| Crystal | Space group | Case | Method | Remark | Result | experimental value |
|---|---|---|---|---|---|---|
| InAlPAs | R3m, rhombohedral | (0001) in-plane biaxial strain of +1% | DFT (PBEsol) | - | calculated minimum direct energy gap 1.087 eV | - |
| SrSnF6 | Fm-3m, cubic | - | DFT (PBEsol) | - | heat of formation -3.09 eV per atom | - |
| Ca2Na2SeTeF2 | P4mm, tetragonal | - | vdW-DF | - | average volume per atom 22.5 Å^3/atom | - |
| Ga6N3PAs2 | P31m, trigonal | - | PET-OMAD-S (machine-learned potential) | without LO-TO splitting | ω_max(Γ) 558 cm-1 | - |
| ZrTa3Ge4Te4 | I4mm, tetragonal | - | DFT-LDA | - | calculated energy gap 0.00 eV | - |
| Mo3PdSe8 | R-3, rhombohedral | - | MACE-MPA-0 (machine-learned potential) | - | average volume per atom 19.5 Å^3/atom | - |
| Ti2BN | Cmcm, orthorhombic | [100]–[010] shear strain: +1.5% | DFT (PBEsol) | without LO-TO splitting | ω_max(Γ) 843 cm-1 | - |
| Sr2MgIn3 | Cm, monoclinic | - | DFT (PBEsol) | without LO-TO splitting | ω_max(Γ) 236 cm-1 | - |
| MgCd2SeSTe | Cm, monoclinic | - | WC | - | calculated energy gap 0.90 eV | - |
| ZnHg3Se4 | Cm | - | DFT (PBEsol) | - | average volume per atom 27.1 Å^3/atom | - |
| IrPtSn4 | P4/mmm, tetragonal | (001) in-plane biaxial strain of +1.6% | r2SCAN meta-GGA | doubtful | elastic strain energy 6.350 meV per atom | - |
| LaCuGe | P-6m2 | - | r2SCAN meta-GGA | - | ρ_ph(300 K) in the ab plane 59.26 μΩ-cm; phonon-limited electrical resistivity ρ_c at 300 K 145.8 μΩ-cm; electron-phonon coupling parameter 0.385; electronic mean free path ℓ at 300 K 6.549 nm | - |
| Mo4Al3 | I4/mmm, tetragonal | - | DFT-LDA | - | density of states within about 0.2 eV of the Fermi energy 0.636 states/eV per atom | - |
| In3Ga2P4Sb | R3m, rhombohedral | - | r2SCAN+D3(BJ)-ATM | - | heat of formation -0.29 eV per atom | - |
| ordered Cs0.5Rb1.5Se | P-4m2, tetragonal | - | Hartree-Fock | - | average volume per atom 50.6 Å^3/atom | - |
| Cd3Sn2Se4Te | R3m, rhombohedral | same cell size and shape as Pb3Sn2Se4Te | r2SCAN meta-GGA | - | mean nearest-neighbour distance 2.817 Å; mean Cd-site bond distance (CN = 6) 3.102 Å | - |
| SnSi6C | P-42m, tetragonal | - | DFT (PBEsol) | - | lowest zone-center optical phonon frequency (negative if imaginary) 62.18 cm-1 | - |
| SrSc2O4 | C2/m, monoclinic | - | rVV10 | without LO-TO splitting | ω_max(Γ) 684 cm-1 | - |
| FeRh2In | P4/mmm, tetragonal | at a pressure of 3 GPa | vdW-DF2 | - | density of states within about 0.2 eV of the Fermi energy 0.799 states/eV per atom; Fermi velocity averaged over the Fermi surface 2.457 10⁵ m/s; spin polarization near the Fermi level -64.93 %; largest atomic spin magnetic moment 3.204 μB | - |
| CaRuIrAs2 | I-4m2, tetragonal | - | DFT (PBEsol) | without LO-TO splitting | ω_max(Γ) 259 cm-1 | - |
| MgY2HfO6 | R-3 | - | HSE06 hybrid DFT | - | heat of formation -3.43 eV per atom | - |
| SeP2O6F2 | P-3, trigonal | - | r2SCAN+D3(BJ) | - | lowest zone-center optical phonon frequency (negative if imaginary) -68.02 cm-1 | - |
| MgMoS4 | P2/c, monoclinic | - | r2SCAN meta-GGA | - | density 3.368 g/cm³; mean nearest-neighbour distance 2.319 Å; cell length a 5.672 Å; unit-cell edge length b 7.225 Å; lattice constant c 5.980 Å; angle between the a and c axes of the conventional cell 90.04 ° | - |
| Mg5ZnO6 | P-3m1, trigonal | at a pressure of 5 GPa | HSE06 hybrid DFT | - | calculated energy gap 5.59 eV | - |
| Sc3PtNi2 | P4/mmm, tetragonal | - | r2SCAN meta-GGA | - | density of states within about 0.2 eV of the Fermi energy 0.581 states/eV per atom; directionally averaged bare plasma frequency 6.508 eV; in-plane Drude plasma frequency 6.575 eV; c-axis Drude plasma frequency 6.371 eV; orientation-averaged ρλ product 7.674 10⁻¹⁶ Ω m²; basal-plane resistivity scaling figure of merit (ρ_0λ) 7.462 10⁻¹⁶ Ω m² | - |
| In3Ga2AlN6 | Pmm2, orthorhombic | - | PET-OMat-S (machine-learned potential) | - | bulk modulus K 143 GPa | - |
| ordered HgS0.375Se0.625 | R3m, rhombohedral | - | HSE06 hybrid DFT | - | calculated energy gap 0.00 eV | - |
| CsRbSF6 | P3m1 | - | HSE06 hybrid DFT | - | average volume per atom 18.1 Å^3/atom | - |
| MgAg2GeS4 | I-4, tetragonal | - | DFT (PBEsol) | - | hole conductivity effective mass (directional harmonic mean) 0.579 m0; Hill shear modulus 17.32 GPa; E_VRH 47.68 GPa; C11 78.88 GPa; C12 57.72 GPa | - |
| NbW2RuC4 | Cmm2, orthorhombic | - | HSE06 hybrid DFT | - | calculated energy gap 0.00 eV | - |
| PbSnS2 | R-3m | - | HSE06 hybrid DFT | - | average volume per atom 25.6 Å^3/atom | - |
| 2H-WS2 | P6_3/mmc, hexagonal | - | rev-vdW-DF2 | - | lowest zone-center optical phonon frequency (negative if imaginary) 26.43 cm-1; κ_l,avg (300 K) 126.0 W/mK; lattice contribution to the thermal conductivity normal to the c axis at 300 K 187.5 W/mK; lattice thermal conductivity in the c direction at 300 K 2.954 W/mK; directionally averaged lattice thermal conductivity at 300 K without isotope scattering 176.2 W/mK | thermal conductivity 53 W/(m K) (bilayer), thermal conductivity 124 W/(m K) (in the basal plane, 295 K), thermal conductivity 2.9 W/(m K) (along c, 295 K, frequency-domain thermoreflectance) |